Compound, Symmetry, Case, lab value, Functional, Remark, Result
B19 TiPd, -, "+2.4% biaxial strain in the (100) plane, other dimensions held", -, DFT-HSE06, -, "density of states within about 0.2 eV of the Fermi level 0.775 states/eV per atom; mean Fermi velocity 3.665 10⁵ m/s; energy relative to the unstrained cell 19.22 meV/atom; mean in-plane stress, positive in tension 7.735 GPa"
In2Ga2SSe3, Pm, -, -, optB86b-vdW, doubtful: it includes the strain energy of another functional's geometry, formation energy -0.54 eV per atom
In6Al2O, Fm-3m, -, -, DFT-HSE06, -, bulk modulus 44 GPa
LaLuV2O8, I-4m2, -, -, CHGNet 0.3.0 (machine-learned potential), -, shear modulus (Hill average) 29.63 GPa; Young's modulus (Hill average) 81.62 GPa; elastic constant C11 172.1 GPa; elastic constant C12 58.23 GPa; elastic constant C13 82.59 GPa; elastic constant C33 221.2 GPa
Zr3TeS3Se2, Cm, -, -, rVV10, -, density of states within about 0.4 eV of the Fermi level 0.205 states/eV per atom; shear modulus (Hill average) 19.43 GPa; Young's modulus (Hill average) 48.24 GPa; highest zone-centre vibration of the computed cell 296.6 cm⁻¹; energy of mixing from Zr3S4Se2 and Zr3Te4Se2 in the Cm structure 11.12 meV/atom; Poisson's ratio (Hill average) 0.241
Rb2PdOSe, Imm2, -, -, TASK, -, electron effective mass 1.15 electron masses
SnSi4Ge2C, Cm, -, -, HISS, -, volume 18.9 Å³ per atom
YPdP, P63/mmc, "+3% biaxial strain in the (0001) plane, other dimensions held", -, DFT-PBEsol, without LO-TO splitting, highest zone-center phonon 268 cm⁻¹
V2GaC MAX phase, -, -1.5% biaxial strain in the (0001) plane, -, DFT-PBEsol, -, "density of states within about 0.2 eV of the Fermi level 0.557 states/eV per atom; energy relative to the unstrained cell 5.673 meV/atom; mean in-plane stress, positive in tension -5.396 GPa"
YNiO3, R-3c, on the lattice of LaNiO3, "unstrained YNiO3 (monoclinic distorted perovskite, insulating state, P21/c): ordered moment = 0.7 μB (powder, for Ni)", DFT-r2SCAN, -, density of states within about 0.2 eV of the Fermi level 0.124 states/eV per atom; spin polarisation near the Fermi level 100 %; largest spin moment on one atom 1.002 μB
Ta3WCo2, Fmm2, -, -, r2SCAN+rVV10, -, density of states within about 0.2 eV of the Fermi level 0.809 states/eV per atom
CaNiSi2, R-3m, -, -, DFT-HSE06, -, elastic constant C13 39.08 GPa; elastic constant C33 113.9 GPa; elastic constant C44 48.52 GPa; Poisson's ratio (Hill average) 0.257; longitudinal speed of sound in a polycrystal 6.561 km/s; transverse speed of sound in a polycrystal 3.752 km/s
Li2HfZnIn2, I4mm, -, -, DFT-PBEsol, -, formation energy -0.24 eV per atom
In3BP4, Amm2, -, -, DFT-r2SCAN, -, volume 21.9 Å³ per atom
CdPbGe2P4, I-4, -, -, MS-B86bl, -, formation energy 0.10 eV per atom
cubic CdF2, -, -, volume = 13.03 Å³/atom (diffraction), DFT (LDA), -, volume 12.4 Å³ per atom